* Ga6PAs5 (Pmm2), Fe substituting for Ga (site 1 of 4), 1 in 24: r2SCAN meta-GGA cell length a 3.978 Å, b lattice parameter 11.95 Å, unit-cell edge length c 5.624 Å, average bond length at the dopant site (4 nearest neighbors) 2.409 Å, change in cell volume per atom -0.069 %
* CdMnBr4 (R-3m), iron incorporated on the manganese sublattice (FeMn), 1 of 4 replaced: rev-vdW-DF2 total magnetic moment per cell 19 μ_B, maximum atom-resolved spin moment 4.406 μ_B
* YbLuO2Cl2 (P2/m): rev-vdW-DF2 (remark: 4f levels left out) computed bandgap 4.5 eV
* NbMoSi (P-62m): r²SCAN+SOC volume 15 Å³/atom
* layered lithium niobite: MS2 computed maximum gap around the Fermi energy 1.848 eV, computed HOMO-LUMO energy gap ΔEHL 1.848 eV
* SrCu3Si2 (P63/mmc), aluminum incorporated on the silicon sublattice (AlSi), 1 of 12 replaced: WC DOS within ~0.4 eV of EF 0.359 states/eV per atom
* stannite-type Cu2CdGeTe4, titanium incorporated on the cadmium sublattice (TiCd), 1 of 5 replaced: vdW-DF2 (remark: doubtful: the moment doesn't fit the electron count, so bands are partly filled on this k-mesh) computed HOMO-LUMO energy gap ΔEHL 0.000 eV
* Co2Pt3Ni (P1): HSE06 hybrid DFT magnetic moment 1.0 Bohr magnetons per atom
* TiNbSi (10-10) (P-62m), 5.9 Å slab: r²SCAN+D3(BJ) DOS within ~0.2 eV of EF 1.089 states/eV per atom
* Ru4RhAl5, (110) slab, roughly 9 Å in thickness, a {310} face of the cubic parent, outermost aluminum substituted with gallium: optB88-vdW DOS within ~0.2 eV of EF 0.850 states/eV per atom
* CaC2-type barium dioxide, scandium incorporated on the barium sublattice (ScBa), 12.5% Sc-doped: r2SCAN meta-GGA (remark: doubtful) computed maximum gap around the Fermi energy 1.753 eV
* Sr2Pd4Zn5 (Fmmm), neutral vacant zinc site (VZn) (site 2 of 3), calculated in a cell of 33 atoms: DFT (PBEsol) DOS within ~0.4 eV of EF 0.327 states/eV per atom
* thoreaulite (Ta2SnO6): HSEsol computed maximum gap around the Fermi energy 3.095 eV, computed HOMO-LUMO energy gap ΔEHL 3.095 eV
* FeCo4Ni4 (I4/mmm): EAM (force field) volume 11 Å³/atom
* BaYAgS2Se (Cmcm), neutral vacant barium site (VBa), 36-atom supercell, referenced to the pure elements: MACE-MPA-0+D3(BJ) (machine-learned potential) ΔEf 5.2 eV
* hcp barium metal: MS-PBEl DOS within ~0.2 eV of EF 1.703 states/eV per atom, average Fermi velocity 2.452 10⁵ m/s
* CoPt3Ni2 (100) (C2/m), 19.4 Å slab: HSE06 hybrid DFT magnetic moment 0.9 Bohr magnetons per atom
* AgC2N3 (silver(I) dicyanamide) (Pnma), magnesium incorporated on the silver sublattice (MgAg), 1 of 8 replaced: DFT-LDA total magnetic moment per cell 0.996 μ_B, maximum atom-resolved spin moment 0.128 μ_B
* AsS2 (C2), two-dimensional crystal, 3-layer slab: r²SCAN+D3(BJ)-ATM cleaving energy 0.3 J/m^2
* Y4NbN5 (100) (I4), 11.2 Å slab: HSE06 hybrid DFT (remark: doubtful: it includes the strain energy of another functional's geometry) γ_surf 1.6 J/m^2
* Ca3Mg3In2Ga, (10-10) slab, ~14 Å thick, indexed on the ordered crystal's axes, outermost Ca replaced by Sr: r2SCAN meta-GGA electron work function 2.9 eV
* MgLaPd2Ge2 (10-10) (P-3m1), 11.2 Å slab: DFT (PBEsol) electron work function 4.5 eV
* Ti2HgBr4 (010) (C2/m), 5.2 Å slab: HSE06 hybrid DFT IP 4.5 eV
* K2HgSeTe (010) (P21/m), 9.1 Å slab: HISS+SOC IP 5.2 eV
* CaB2SnO6 (R-3), neutral H interstitial, 40-atom cell: r²SCAN+D3(BJ) total magnetic moment per cell 1 μ_B
* Ni3AgCu2Sn2 (Pm): WC computed bandgap 0.0 eV
* Pt2Pd5Al (Pbam), neutral vacant palladium site (VPd) (site 3 of 3), 32-atom supercell, referenced to the pure elements: DFT (PBEsol) ΔEf 1.5 eV
* MnCo4Ga5 (P4/mmm): r2SCAN meta-GGA (remark: doubtful) C44 109.0 GPa, isotropic Poisson ratio (VRH) 0.332, longitudinal sound velocity vl (polycrystalline) 5.024 km s⁻¹, vt (polycrystal) 2.522 km s⁻¹, ΘD (elastic) 367.3 K
* SmCo2B2 (I4/mmm): HSE06 hybrid DFT computed bandgap 0.0 eV
* BaSrIn (110) (F-43m), 14.4 Å slab: DFT (PBEsol) DOS within ~0.2 eV of EF 1.410 states/eV per atom
* TiTa5Al2C4 (P3m1), niobium incorporated on the titanium sublattice (NbTi), 1 of 4 replaced: PET-MAD-S 1.6 (machine-learned potential) energy of substitution 0.4 eV
* Ni3V2O8 (nickel orthovanadate) (Cmce), iron incorporated on the nickel sublattice (Fe_Ni) (site 2 of 2), 1 of 6 replaced: DFT (PBEsol) computed maximum gap around the Fermi energy 0.328 eV, computed HOMO-LUMO energy gap ΔEHL 0.000 eV; vs observed: undoped Ni3V2O8 (Kagome staircase, Cmce): band gap = 2.29 eV (single crystal, 300 K, optical absorption)